{"formula": "Sn3F8", "sg": "P21/c", "xc": "rVV10", "calculated band gap [eV]": 3.08}
{"formula": "monoclinic Au4 B1 Si1", "sg": "C2/m, monoclinic", "xc": "r²SCAN-L", "calculated band gap [eV]": 0.00}
{"formula": "tetragonal Mn2 P2 Ta1", "sg": "I4/mmm, tetragonal", "case": "using the ZrMn2P2 cell parameters", "xc": "PBEsol+DMFT", "calculated band gap [eV]": 0.00}
{"formula": "rhombohedral Al9 Mo1 Ni1 Ta1", "sg": "R3, rhombohedral", "case": "at 10 GPa", "xc": "DFT (r2SCAN)", "volume [Å³ per atom]": 14.1}
{"formula": "tetragonal Al1 Ga1 Ir4 Mn2", "sg": "P4/mmm, tetragonal", "xc": "DFT (LDA)", "remark": "doubtful", "magnetocrystalline anisotropy (positive for an easy axis) [meV/atom]": 0.026, "magnetocrystalline anisotropy per volume (positive for an easy axis) [MJ/m³]": 0.317}
{"formula": "tetragonal Ge1 Mn8", "sg": "I4/mmm, tetragonal", "xc": "DFT (PBEsol)", "elastic constant C33 [GPa]": 360.5, "elastic constant C44 [GPa]": 182.1, "Poisson's ratio (Hill average)": 0.322, "longitudinal speed of sound in a polycrystal [km/s]": 6.896, "transverse speed of sound in a polycrystal [km/s]": 3.533, "elastic Debye temperature [K]": 534.3}
{"formula": "tetragonal In1 Pb1 Pt1", "sg": "P4/nmm, tetragonal", "xc": "PET-OMat-S (machine-learned potential)", "bulk modulus [GPa]": 71}
{"formula": "Fe2CoGe", "sg": "F-43m", "case": "-1% biaxial strain in the (110) plane", "xc": "DFT (PBEsol)", "magnetic moment [μB per atom]": 1.24, "observed": "unstrained Fe2CoGe (F-43m): saturation moment per atom = 1.35 μB (polycrystal, 5 K, SQUID magnetometry at 5 T)"}
{"formula": "tetragonal Be1 Mn1 Te2", "sg": "I-42d, tetragonal", "case": "using the BeZnTe2 cell parameters", "xc": "PBEsol+DMFT", "largest lasting moment of a d shell in the paramagnet [μB]": 4.795, "largest instantaneous moment of a d shell [μB]": 4.817}
{"formula": "Ni3Ag3Ga2", "sg": "Pmmm", "xc": "DFT (PBEsol)", "calculated band gap [eV]": 0.00}
{"formula": "triclinic C4H6Cl10Sn4", "sg": "P-1, triclinic", "xc": "GW (G0W0@PBE)", "calculated band gap [eV]": 4.98}
{"formula": "cubic barium titanium oxide", "sg": "Pm-3m, cubic", "case": "using the BaTaO3 cell parameters", "xc": "DFT (r2SCAN)", "bulk modulus [GPa]": 129, "observed": "unstrained BaTiO3 (cubic perovskite, Pm-3m): bulk modulus = 200 GPa"}
{"formula": "tetragonal Ga5 Hf1 Ir1", "sg": "P4/mmm, tetragonal", "xc": "MS-PBEl", "density of states within about 0.2 eV of the Fermi level [states/eV per atom]": 0.369}
{"formula": "TaPtNi2", "sg": "P4/mmm", "xc": "HSE12s", "density of states within about 0.2 eV of the Fermi level [states/eV per atom]": 0.673, "mean Fermi velocity [10⁵ m/s]": 3.442, "shear modulus (Hill average) [GPa]": 92.71, "Young's modulus (Hill average) [GPa]": 248.3, "elastic constant C11 [GPa]": 409.6, "elastic constant C12 [GPa]": 167.7}
{"formula": "triclinic C16H4Br4N4", "sg": "P-1, triclinic", "case": "biaxially strained by +2.4% in the (100) plane", "xc": "HSE06+D3", "electron effective mass [electron masses]": 3.46}
{"formula": "monoclinic Co1 Rh2", "sg": "C2/m, monoclinic", "case": "ε_[010] = -0.75%, uniaxial", "xc": "MACE-MPA-0 (machine-learned potential)", "energy relative to the unstrained cell [meV/atom]": 0.863, "uniaxial stress, positive in tension [GPa]": -2.814}